Computed values

crystal	space group	case	functional	remark	volume [Å³ per atom]	experimental value
indium(II) oxide	I4/mmm, #139	-	PBEsol	-	18.0	-
Mo2AlRh	I4/mmm, #139	-	r²SCAN	-	14.7	-
Zn2SbTe	Amm2, #38	-	rev-vdW-DF2	-	24.1	-
Pd7Cd	Fm-3m, #225	-	HSE06	-	15.4	-
InAl2P3	I-4m2, #119	at 4 GPa	r²SCAN	-	21.1	-
chalcopyrite CuBSe2	I-42d, #122	-	PBE0	-	17.0	-
gallium mononitride	R3m, #160	at 7.5 GPa	vdW-DF-cx	-	11.2	GaN (P63mc) at ambient pressure: volume 11.52 Å³/atom (diffraction)
Mg2ZrCu4Ge	P4/mmm, #123	-	SevenNet-0 (machine-learned potential)	-	15.6	-
Mg3ZnTe4	P-43m, #215	+4.5% biaxial strain in the (111) plane	PBEsol	-	33.6	-
ZrNb2ReS8	P3m1, #156	-1.6% biaxial strain in the (0001) plane	HSE06+D3(BJ)	doubtful	18.1	-
Janus SnSSe	-	+3% uniaxial strain along [11-20]	rev-vdW-DF2	-	25.0	-
Y2S2BrI	Pmm2	-	LDA	-	29.5	-